DFT results

CsCl-type RbBr by GGA-PBEsol => V/N 33.8 Å3/atom [lab value: RbBr (Fm-3m): volume 40.65 Å³/atom (diffraction)]
LaHfTaO6 [P2_12_12_1, #19] by HSE => V/N 13.3 Å3/atom
Hf4C3Sb2 [P-3m1] by r²SCAN+rVV10 => V/N 17.2 Å3/atom
LiMnN [P4/mmm, #123] by r²SCAN => V/N 11.1 Å3/atom
SbSiTe3 [R-3, #148] by r²SCAN+rVV10 => V/N 32.4 Å3/atom
Hf10Ga4Sn3N [P31m, #157], no spin by r²SCAN => V/N 19.2 Å3/atom
Nb4MoGe3 [I4/mcm, #140] by r²SCAN => V/N 16.3 Å3/atom
K2Y4C6Te5 [P-3m1] by r²SCAN+rVV10 => V/N 22.9 Å3/atom
ZnAlSbTe [P222_1, #17] by r²SCAN => V/N 29.1 Å3/atom
Ca9Bi2Te6 [P2_1/c, #14] by r²SCAN+rVV10 => V/N 33.2 Å3/atom
NaMgZnAlTe4 [I-4, #82] by r²SCAN => V/N 32.6 Å3/atom
NbSe2 [P-62c, #190] by r²SCAN+rVV10 => V/N 23.4 Å3/atom [lab value: NbSe2 (P-6m2): volume 21.56 Å³/atom (diffraction)]
Mn2O3 [R-3, #148] by r²SCAN => V/N 10.1 Å3/atom [lab value: Mn2O3 (Ia-3): volume 10.43 Å³/atom (diffraction)]
Ge7Se3 [Amm2] by r²SCAN+rVV10 => V/N 24.2 Å3/atom
SrAu2O2 [I41/amd] by r²SCAN => V/N 17.5 Å3/atom
ZrIrZn [Cmcm, #63] by LDA => V/N 16.0 Å3/atom